Calculated properties

Sr2Cu4AsSb3 (P-4m2), neutral Sr vacancy, 30-atom cell by PBEsol -> N(E) within ~0.4 eV of E_F 0.336 states/eV per atom
CsGaP (100) (Immm), 7.7-Å-thick slab by PET-OMAD-S (machine-learned potential) -> surface formation energy 0.7 J m⁻²
1T-hafnium(IV) selenide, Ru on the Hf site (Ru_Hf), 25% Ru-doped by r²SCAN+rVV10 -> unit-cell edge length a 3.651 Å, c lattice constant 6.186 Å, mean distance between the dopant and its 6 nearest neighbours 2.559 Å, ΔV_atom/V_atom -5.601 %
Fe2Pd3Ni3 (Pmmm), neutral Ni-on-Pd antisite (next to 4 Fe, 6 Ni and 2 Pd), 32-atom cell by r2SCAN -> N(E) within ~0.4 eV of E_F 0.649 states/eV per atom, near-E_F spin polarization -61.60 %, net spin magnetic moment per cell 40.38 Bohr magnetons, highest spin moment of any atom 3.432 Bohr magnetons
Li2BaSiSTeSe2 (Cm) by r2SCAN -> electron effective mass m* 0.42 m0
CrRh2 (001) (I4/mmm), 11.0-Å-thick slab by MS-PBEl -> E_vac − E_F 4.5 eV
D011 nickel trialuminide (001), 12.0-Å-thick slab by PBEsol -> N(E) within ~0.2 eV of E_F 0.343 states/eV per atom
trihafnium tetranitride (Hf3N4) (C2/m) by HSEsol -> theoretical VBM–CBM gap 1.9 eV; vs experimental value: Hf3N4 (cubic (c-Hf3N4), I-43d): band gap 1.8 eV
Sb2AsS2 (C2/m), Ga on the As site (Ga_As), 1 out of 6 by rVV10 -> N(E) within ~0.4 eV of E_F 0.058 states/eV per atom
PdGaO2 (10-10) (R-3m), 8.4-Å-thick slab by HSE06 -> N(E) within ~0.2 eV of E_F 0.167 states/eV per atom
silver aluminum disulfide (AgAlS2) (P3m1) by LDA -> photon energy at which the absorption coefficient reaches 10 μm⁻¹ 2.562 eV, reflectance (589 nm) 29.76 %, refractive index at 589 nm 3.397, extinction coefficient κ (λ = 589 nm) 0.114, refractive index at 193 nm 2.398, extinction coefficient κ (λ = 193 nm) 2.181; vs experimental value: AgAlS2 (chalcopyrite, I-42d): refractive index 2.3
Ru4RhNi3 (Imm2) by PBEsol -> atomic volume 12 Å3/atom
Sr5Tl3 (Fmmm), neutral H interstitial (H_i), Sr-rich limit, 32-atom supercell by HSE06 (remark: doubtful: it includes the strain energy of another functional's geometry) -> E_form -0.7 eV
HfZrNb2Sn2 (I4mm) by PBEsol+DMFT -> largest persistent d-electron local moment in the paramagnet 0.095 Bohr magnetons, largest unscreened (instantaneous) d-shell local moment 1.725 Bohr magnetons
RuCoCu2Al4 (P4mm), Zn on the Al site (Zn_Al) (next to 6 Al, 4 Co and 4 Cu), 1 out of 16 by MACE-MPA-0 (machine-learned potential) -> ΔE_sub 0.7 eV
cobalt phosphosulphide (CoPS) (Pca21), Ni on the Co site (Ni_Co), 1 out of 8 by PBEsol -> theoretical largest gap near E_F 0.961 eV, theoretical energy separation between the highest filled and lowest empty states 0.000 eV; vs experimental value: undoped CoPS (pyrite-type derivative, tetragonal): band gap 0.4 eV (298 K)
BaGaAlTe4 (P4/nbm) by PET-OMat-S (machine-learned potential) -> atomic volume 36 Å3/atom
FePbO3 (R-3) by r²SCAN+rVV10 -> N(E) within ~0.4 eV of E_F 0.290 states/eV per atom, near-E_F spin polarization 85.78 %, highest spin moment of any atom 3.401 Bohr magnetons; vs experimental value: FePbO3 (charge-ordered orthorhombic perovskite superstructure, Cmcm): ordered moment 3.8 μB (for Fe, 2 K, neutron powder diffraction)
Sb6S4Se2Te3 (Cm) by LDA (remark: doubtful: the gap is so narrow that the bands may be inverted) -> hole effective mass m_h* harmonically averaged over directions 0.400 m0
La4Au2Ag3 (10-10) (P-3m1), 8.8-Å-thick slab by PBEsol -> surface formation energy 1.0 J m⁻²
Hf2Ni2Au (100) (P4/mbm), 6.9-Å-thick slab by MS-PBEl -> E_vac − E_F 3.6 eV
AuAs2F12 (P-1), O on the F site (O_F) (site 5 of 6), 1 out of 24 by OFR2 -> N(E) within ~0.4 eV of E_F 0.100 states/eV per atom
Sc2ZrNi4Si4 (Immm) by WC -> N(E) within ~0.4 eV of E_F 0.530 states/eV per atom
AgCuAl3 (11-20) (P-3m1), 8.4-Å-thick slab by optPBE-vdW (remark: doubtful: it includes the strain energy of another functional's geometry) -> surface formation energy 0.8 J m⁻²